Computed values

## Na₃MgH₅ in P4/mbm, No. 127
r2SCAN results
mean atomic volume: 12.7 Å³ per atom

## LaMgAlS₄ in I222, No. 23
r2SCAN results
computed minimum direct band gap: 2.93 eV

## PtIrCl₈ in C222, No. 21, no spin
r²SCAN+rVV10 results
mean atomic volume: 23.8 Å³ per atom

## Ir₃Au₂B₂ (001) surface in P-4m2, No. 115
learned potential, on a structure that it relaxed and DFT didn't results
MLIP adsorption energy of C (MLIP-relaxed structure, no DFT relaxation): 3.81 eV
E_ads of CH₃ (MLIP energy and geometry, no DFT relaxation): 1.06 eV
MLIP adsorption energy of C relative to that of CH₃ (MLIP-relaxed structure, no DFT relaxation): 2.75 eV

## CsTl₂InCl₄ in I4mm, No. 107
r²SCAN+rVV10 results
mean atomic volume: 29.9 Å³ per atom

## ZnTe, doped with 10^19.43 cm⁻³ Sb, grown at 1000 °C with anion share 0.25 and 10^0 bar of hydrogen, annealed at 700 °C
VASP (PBEsol with hybrid band edges) results
common logarithm of the number of holes per cubic centimeter: 18.58
decimal logarithm of the compensation charge density in cm⁻³: 17.94
dopant supersaturation: 0.243 eV

## SrLaH₅ in C2/m, No. 12
r2SCAN results
net magnetic moment μ: 0.00 μB per atom

## Sm₂Bi₄O₉ in Ibam, No. 72, no spin
r2SCAN results
mean atomic volume: 17.4 Å³ per atom

## crystal of WSe₂ with niobium doping of 10^20.65 per cm³, thermally annealed at 775 °C following 1100 °C growth at anion share 0.65 under hydrogen at 10^−3 bar
Our DFT code (r²SCAN) results
common logarithm of the number of holes per cubic centimeter: 20.65
acceptor energy level: 0.0823 eV
decimal logarithm of the solubility in atoms per cubic centimetre: 21.08
dopant supersaturation: -0.297 eV

## ZrBr in R-3m, No. 166
optB86b-vdW results
E_form: -1.05 eV/atom

## GaAs–GaP mixed crystal with 5% GaP and Mg impurities at a density of 10^17 cm⁻³ (growth conditions: 750 °C, anion share 0)
Our DFT code (r²SCAN) results
remark: in holes, at the solubility limit
log₁₀(doping limit/cm⁻³): 18.76

## Ru/Co2/Re1
PBEsol results
stored elastic energy (magnetic layer + capping layer): 1.22 J/m2

## Al/Al(100) at −2% strain, 320 K and 2 ML/s
VASP (PBE) results
diffusion barrier on the terrace: 0.418 eV
energy barrier for descending a step: 0.279 eV
log10 of the number of islands per cm²: 12.60
bare seed fraction at 1 ML: 2.81 %
fraction of atoms incorporated into the seed layer by exchange: 0.0 %

## KBa₄B₃N₆ in R-3m, No. 166, site: Ba2
an estimate of the light of Eu²⁺ (r²SCAN+U ΔSCF and a learned potential's force constants) results
estimated Stokes shift of the Eu²⁺ emission: 0.39 eV
estimated Eu²⁺ emission bandwidth at 300 K: 254 meV

## CsSiHS in P2₁/m, No. 11
r²SCAN+rVV10 results
mean atomic volume: 25.4 Å³ per atom

## Cs2PdBr4 in P4/mmm
an optimally tuned hybrid (PBE-based, with a spin-orbit correction) results
computed optimally tuned hybrid-functional separation between the lowest direct gap and the fundamental gap: 0.08 eV

## Li₂SnPoO₆ in Pnn2, No. 34
G₀W₀@r²SCAN results
computed Eg^G₀W₀: 3.22 eV

## CN|Ge1Si1Ge1|F at −3% strain with 8.3×10¹² electrons per cm²
Our DFT code (LDA, rigid bands) results
electric-field-induced change in Eg: -45 meV
CET: 1.81 nm

## BaB₂O₄ in Pbcn, No. 60
r2SCAN results
computed energy band gap: 5.26 eV
lab value: BaB2O4 (R3c): band gap = 6.2 eV (direct)

## B33 HfNi in Cmcm, No. 63
r2SCAN results
net magnetic moment μ: 0.00 μB per atom

## ZrNi₂Si₂ in I4/mmm, No. 139
r2SCAN results
net magnetic moment μ: 0.00 μB per atom

## BaZnBr₄ in I4₁/a, No. 88
r²SCAN+rVV10 results
net magnetic moment μ: 0.00 μB per atom

## Ni Σ5(310) with Zr
PBE results
solute segregation energy: -1.95 eV per solute
embrittling potency: -0.920 eV per solute
segregation energy of the most weakly bound segregant: -1.95 eV

## Ti Σ7(21-30) grain boundary with B and Ni solutes
PBE results
grain boundary energy: -0.050 J/m2
solute segregation energy: -0.771 eV per solute
grain-boundary expansion eGB: 0.434 Å

## TiN gate on 1.8-nm-thick HfO₂ and 0.7-nm-thick SiO₂ with 3 oxygen-plane and 4 contact-plane vacancies, a capping plane containing 1 Al and 2 Zr, and a second plane containing 2 O
VASP (PBE) results
VGS(th): -0.158 V
common logarithm of the gate leakage current per unit area: -1.95 A/cm²
effective workfunction: 4.05 eV

## ZnTe:As,In ([As] = 10^19.86 cm⁻³, [In] = 10^18.7 cm⁻³) grown at 1000 °C with anion share 0.32
VASP (PBEsol) results
common logarithm of the number of holes per cubic centimeter: 19.83
decimal logarithm of the compensation charge density in cm⁻³: 18.02
decimal logarithm of the solubility in atoms per cubic centimetre: 20.43
dopant supersaturation: -0.341 eV

## Rb2KYF6 in P21/c
r2SCAN results
E_form: -3.58 eV/atom

## Ru4SiP in P4mm
r2SCAN results
remark: the magnetic order is undecided
site magnetic moment (max.): 0.46 μ_B
spontaneous magnetization: 0.00 T
abs((N_↑ − N_↓)/(N_↑ + N_↓)) at EF: 0.0 %
FM stabilisation energy against the most favourable competing order: -2 meV per magnetic atom

## CaMg2S3 in P-3m1
HSE06 results
computed minimum direct band gap: 4.53 eV

## MgBe₂N₂ (10-11) surface in P-3m1, No. 164
r²SCAN+rVV10 results
ionization energy: 4.14 eV

## LiMo4B4 in P-4m2
r²SCAN+rVV10 results
density: 7.38 g/cm^3
formation energy with respect to competing phases: 75 meV atom⁻¹
cohesive energy: 6.05 eV/atom
D(EF): 0.33 per eV per atom

## cubic GaN doped with magnesium to a concentration of 10^15.2 cm⁻³ and annealed at 800 °C after growth at 800 °C, anion share 1 and a hydrogen pressure of 10^−1 bar
HSE (33% exact exchange) results
remark: hydrogen from H2 or its compound with the anion, whichever gives it the lower chemical potential
acceptor energy level: 0.351 eV